Simulation summary

| crystal | symmetry | functional | result | experimental value |
|---|---|---|---|---|
| AgTaO3 | R-3c | DFT (r2SCAN) | calculated smallest valence-to-conduction band separation at the same k-point 2.40 eV | - |
| ordered CsI0.75Cl0.25 | P4/mmm | hybrid DFT (HSE06) | calculated smallest valence-to-conduction band separation at the same k-point 4.95 eV | - |
| HgAg2SiS4 | I-42m | hybrid DFT (HSE06) | calculated smallest valence-to-conduction band separation at the same k-point 1.70 eV | - |
| Ba3Ni2Tc2O12 | P-4m2 | r²SCAN+U | calculated smallest valence-to-conduction band separation at the same k-point 1.49 eV | - |
| Sc2CuKS4 | Cmcm | DFT (r2SCAN) | calculated smallest valence-to-conduction band separation at the same k-point 1.07 eV | - |
| Sn2Mg7Te3 | R3m | hybrid DFT (HSE06) | calculated smallest valence-to-conduction band separation at the same k-point 0.77 eV | - |
| Hf2Ba3O7 | I4/mmm | HSE06+D3 | calculated smallest valence-to-conduction band separation at the same k-point 5.28 eV; density ρ 7.93 g/cm3; E_compound − E_competing phases -1 meV per atom | - |
| spodumene (AlLiSi2O6) | - | hybrid DFT (HSE06) | calculated smallest valence-to-conduction band separation at the same k-point 7.65 eV | - |
| SrSe11O23 | Pc | hybrid DFT (HSE06) | calculated smallest valence-to-conduction band separation at the same k-point 4.71 eV | - |
| CuBaSeF | P4/nmm | hybrid DFT (HSE06) | calculated smallest valence-to-conduction band separation at the same k-point 2.53 eV | band gap = 3.0 eV (298 K, bulk sample, undoped) |
| SnFeS3 | Cc | hybrid DFT (HSE06) | calculated smallest valence-to-conduction band separation at the same k-point 1.07 eV | - |
| TaFeSr2O6 | P2_1/c | r²SCAN+U | calculated smallest valence-to-conduction band separation at the same k-point 2.70 eV | TaFeSr2O6 (alloy, Pnma): band gap = 2.08 eV (nanostructure, diffuse reflectance) |
| ordered Na0.5Li0.5FeF3 | Pc | hybrid DFT (HSE06) | calculated smallest valence-to-conduction band separation at the same k-point 3.67 eV | - |
| Ba2TeF2 | I4/mmm | r²SCANh | calculated smallest valence-to-conduction band separation at the same k-point 3.26 eV; density ρ 5.45 g/cm3; E_compound − E_competing phases -4 meV per atom | - |
| ZnTl4Rb4O5 | I-4 | r²SCAN+rVV10 | calculated smallest valence-to-conduction band separation at the same k-point 1.29 eV | - |
| Mg2ZnN2 | I4/mmm | DFT (r2SCAN) | calculated smallest valence-to-conduction band separation at the same k-point 2.59 eV | - |
| Fe2Cu2Sr3O5S2 | I4/mmm | DFT (r2SCAN) | calculated smallest valence-to-conduction band separation at the same k-point 0.88 eV | - |
| KHPO3F | P2_1 | hybrid DFT (HSE06) | calculated smallest valence-to-conduction band separation at the same k-point 7.59 eV | - |
| Hg2BaP2 | I4_1/amd | hybrid DFT (HSE06) | calculated smallest valence-to-conduction band separation at the same k-point 1.36 eV | - |
| cuprous iodide (CuI) | C2/m | hybrid DFT (HSE06) | calculated smallest valence-to-conduction band separation at the same k-point 0.51 eV | CuI (sphalerite, F-43m): band gap = 2.95 eV (298 K, direct) |
| BiBa3Br3 | Pm-3m | hybrid DFT (HSE06) | calculated smallest valence-to-conduction band separation at the same k-point 1.48 eV | - |
| SrHgF2 | R-3m | hybrid DFT (HSE06) | calculated smallest valence-to-conduction band separation at the same k-point 3.47 eV; density ρ 4.40 g/cm3; E_compound − E_competing phases 169 meV per atom | - |
| ZnBaNa2As2 | Pmc2_1 | hybrid DFT (HSE06) | calculated smallest valence-to-conduction band separation at the same k-point 0.41 eV | - |
| hexalithium disilicate (Li6Si2O7) | P-42_1m | hybrid DFT (HSE06) | calculated smallest valence-to-conduction band separation at the same k-point 6.91 eV | - |